First-principles data

## Cs2AgPbBr6 (I4/m)
DFT-PBEsol results
density of states N(E) averaged over approximately EF ± 0.4 eV: 0.176 states/eV per atom
isotropic shear modulus μ (Hill approximation): 10.50 GPa
E_VRH: 27.92 GPa
polycrystalline Poisson's ratio ν (Hill average): 0.330
longitudinal acoustic velocity (polycrystalline average): 2.842 km s⁻¹
S-wave velocity of the polycrystalline material: 1.432 km s⁻¹

## orthorhombic ZnGeN2 (Pna21)
DFT-PBEsol results
volume: 11.4 Å^3/atom
measured: volume = 11.40 Å³/atom (diffraction)

## MnAlB (C2/m), (010) surface, 8.7 Å film
DFT (r2SCAN) results
magnetic moment per atom: 0.43 Bohr magnetons per atom

## ordered Sr0.5Ca0.5F (R-3m), oxygen on the fluorine site (O_F), 25% O
hybrid DFT (HSE06) results
remark: doubtful: the average over energy may be far from the value at the Fermi level itself, and can even change the other way
density of states N(E) averaged over approximately EF ± 0.4 eV: 0.205 states/eV per atom

## FePdNi4(110) surface (C2/m), 12.8 Å film
OFR2 results
magnetic moment per atom: 0.99 Bohr magnetons per atom

## Rh8In (I4/mmm), (100) surface, 8.1 Å film
r2SCAN+rVV10 results
work function: 4.39 eV

## ordered In0.5Ga0.25Al0.25P (Pc), neutral antisite indium on the phosphorus sublattice (In_P) (next to 1 Al, 2 Ga and 1 In), 32-atom cell, from the pure elements
mBEEF results
remark: doubtful: it includes the strain energy of another functional's geometry
defect formation energy: 2.84 eV

## TlCr5Se8 (C2/m), neutral antisite selenium on the chromium sublattice (Se_Cr) (site 1 of 3), 28-atom cell
DFT-PBEsol results
remark: doubtful: it relaxed to a cell whose proportions differ from the given one's by over 8%
calculated ε(lowest unoccupied) − ε(highest occupied): 0.000 eV

## Sc4ZrZn(110) surface (P4/mmm), 6.8 Å film
HISS results
calculated band-gap energy: 0.00 eV

## Sr2V2O7 (distrontium divanadate) (P-1), neutral native strontium interstitial (Sr_i), 44-atom cell
r2SCAN+D3(BJ) results
net spin magnetisation per cell: 1.998 Bohr magnetons
maximum atom-resolved spin moment: 0.748 Bohr magnetons

## ordered Ga0.4Al0.6P0.2As0.8(11-20) surface (R3m), 8.0 Å film
hybrid DFT (HSE06) results
calculated band-gap energy: 1.78 eV

## MnRhTe (F-43m), (110) surface, 10.7 Å film
hybrid DFT (HSE06) results
calculated band-gap energy: 0.00 eV

## Sc5N4 (R-3m), neutral nitrogen vacancy (V_N) (site 1 of 2), 36-atom cell
r2SCAN+D3(BJ) results
density of states N(E) averaged over approximately EF ± 0.4 eV: 0.367 states/eV per atom

## Cs2MoOCl5 (I4mm)
DFT (r2SCAN) results
E_form: -1.89 eV per atom

## MnAuAg(100) surface (I4mm), 6.6 Å film
DFT (r2SCAN) results
magnetic moment per atom: 1.50 Bohr magnetons per atom

## AlBNP (P3m1), (11-20) surface, 9.5 Å film
DFT-PBEsol results
electron affinity χ: 3.53 eV

## Al3N2As (P3m1), neutral nitrogen vacancy (V_N) (site 1 of 4), 48-atom cell, from the pure elements
PET-MAD-S 1.6 (machine-learned potential) results
defect formation energy: 4.23 eV

## TaMo3Ge7Si (Pm), hafnium on the molybdenum site (Hf_Mo) (next to 9 Ge), 1 in 6
DFT (r2SCAN) results
density of states N(E) averaged over approximately EF ± 0.4 eV: 0.322 states/eV per atom

## Ba2PdCuAl6 (R-3m)
DFT (r2SCAN) results
a-axis length: 6.627 Å
c-axis length: 17.96 Å

## MnB2SnO6 (R-3), neutral hydrogen interstitial (H_i), 40-atom cell
RS-DDH results
remark: doubtful
calculated widest band gap in the vicinity of the Fermi level: 2.097 eV

## PdCuSn4 (Fmmm), neutral Sn-on-Pd antisite, 24-atom cell
HISS results
remark: doubtful
density of states N(E) averaged over approximately EF ± 0.4 eV: 0.335 states/eV per atom

## PtIn5 (I4/mcm), (100) surface, 10.5 Å film
hybrid DFT (HSE06) results
calculated band-gap energy: 0.00 eV

## HfZr2Ti3N6 (P2/m)
hybrid DFT (HSE06) results
density of states N(E) averaged over approximately EF ± 0.4 eV: 0.343 states/eV per atom

## ordered ZnS0.375Se0.5Te0.125 (Pm), neutral native selenium interstitial (Se_i), 32-atom cell, from the pure elements
DFT (r2SCAN) results
defect formation energy: 2.54 eV

## monoclinic lanthanum orthovanadate
DD-RSH-CAM results
calculated widest band gap in the vicinity of the Fermi level: 6.909 eV
calculated ε(lowest unoccupied) − ε(highest occupied): 6.909 eV
measured: band gap = 3.5 eV (monoclinic monazite, powder)

## AgSbTe2 (silver antimony ditelluride) (C2/m), (010) surface plane, 6.5 Å film
DFT (r2SCAN) results
surface energy σ: 0.44 J/m2

## RhCu2 (P-3m1), (0001) surface, 6.3 Å film
hybrid DFT (HSE06) results
calculated band-gap energy: 0.00 eV

## Cr2Pd4AgAu (I4/mmm)
DFT (r2SCAN) results
compression modulus: 149 GPa

## Sc8Te3Se5 (Imm2)
DFT (r2SCAN) results
calculated band-gap energy: 0.00 eV

## Ba2EuCu6Al3 (C2/m)
HISS results
remark: doubtful
density of states N(E) averaged over approximately EF ± 0.4 eV: 0.411 states/eV per atom

## TaW6Mo (P4/mmm), neutral antisite tungsten on the molybdenum sublattice (W_Mo), 32-atom cell, from the pure elements
DFT (r2SCAN) results
defect formation energy: 0.01 eV

## BaAl2Se2Te2 (Cccm)
DFT-PBEsol results
compression modulus: 26 GPa